Calculated properties

PbBiFeTiO6 (Imm2) / r2SCAN+U / calculated smallest valence-to-conduction band separation at the same k-point 2.64 eV
silver hexachloroplatinate(IV) (Ag2PtCl6) (R-3, No. 148) / HSE06 / calculated smallest valence-to-conduction band separation at the same k-point 2.81 eV
Li2MgCdAs2 (P-4m2) / HSE06 / calculated smallest valence-to-conduction band separation at the same k-point 1.56 eV
thorium nitride fluoride (ThNF) (P4/nmm, No. 129) / HSE06 / calculated smallest valence-to-conduction band separation at the same k-point 4.47 eV / calculated density 8.93 g/cm^3 / decomposition energy (negative if stable) 116 meV per atom; vs measured: ThNF (R-3m): band gap 3.0 eV (approximate experimental value)
LiBH4 (I-42m) / HSE06 / calculated smallest valence-to-conduction band separation at the same k-point 8.44 eV
ordered AgGa0.5Al0.5Te2 (I-4, No. 82) / HSE06 / calculated smallest valence-to-conduction band separation at the same k-point 1.59 eV
PbMgF6 (R-3) / HSE06 / calculated smallest valence-to-conduction band separation at the same k-point 5.50 eV
Ge3HS5Cl (P1, No. 1) / HSE06 / calculated smallest valence-to-conduction band separation at the same k-point 4.09 eV
YBiO2I2 (P4mm, No. 99) / HSE06 / calculated smallest valence-to-conduction band separation at the same k-point 3.11 eV
TbCu3S3 (R-3) / HSE06 (remark: 4f levels left out) / calculated smallest valence-to-conduction band separation at the same k-point 2.51 eV; vs measured: TbCu3S3 (trigonal, P-3): band gap 1.62 eV (conductivity)
europium(II) thiosilicate (Eu2SiS4) (P21, No. 4) / PBE / calculated smallest valence-to-conduction band separation at the same k-point 0.16 eV
NaLiTeO4 (P2/c, No. 13) / HSE06 / calculated smallest valence-to-conduction band separation at the same k-point 3.93 eV
PbSn3O4 (P4/nmm, No. 129) / HSE06 / calculated smallest valence-to-conduction band separation at the same k-point 2.37 eV
Lu3O4I (R-3m, No. 166) / PBE / calculated smallest valence-to-conduction band separation at the same k-point 2.26 eV
YCuSeS (P21/c, No. 14) / HSE06 / calculated smallest valence-to-conduction band separation at the same k-point 1.71 eV
Cu2PdI4 (I4/m, No. 87) / HSE06+D3 / calculated smallest valence-to-conduction band separation at the same k-point 1.57 eV / calculated density 6.24 g/cm^3 / decomposition energy (negative if stable) 61 meV per atom
P4O6S4 (I-4c2, No. 120) / r2SCAN+D4 / calculated smallest valence-to-conduction band separation at the same k-point 4.50 eV
VSiF6 (Fm-3m, No. 225) / HSE06 / calculated smallest valence-to-conduction band separation at the same k-point 4.80 eV
PdSnF6 (Fm-3m, No. 225) / HSE06 / calculated smallest valence-to-conduction band separation at the same k-point 3.72 eV / calculated density 3.98 g/cm^3
YCuOSe (P4/nmm, No. 129) / HSE06 / calculated smallest valence-to-conduction band separation at the same k-point 2.43 eV; vs measured: optical gap 2.58 eV (polycrystal, bulk)
TlMnCl4 (P-1, No. 2) / r2SCAN / calculated smallest valence-to-conduction band separation at the same k-point 1.32 eV
LiCaF3 (Pnma), no spin / PBE / calculated smallest valence-to-conduction band separation at the same k-point 6.91 eV
K2SO4 (P63mc) / HSE06 / calculated smallest valence-to-conduction band separation at the same k-point 6.44 eV / calculated density 2.35 g/cm^3 / decomposition energy (negative if stable) 31 meV per atom; vs measured: K2SO4 (arcanite, Pnma): density 2.66 g/cm³ (298 K)
ZnAl2Se4 (I-4) / HSE06 / calculated smallest valence-to-conduction band separation at the same k-point 3.28 eV / calculated density 4.23 g/cm^3 / decomposition energy (negative if stable) -18 meV per atom; vs measured: band gap 3.52 eV (13 K, optical energy gap), density 4.37 g/cm³ (direct experimental density, not x-ray)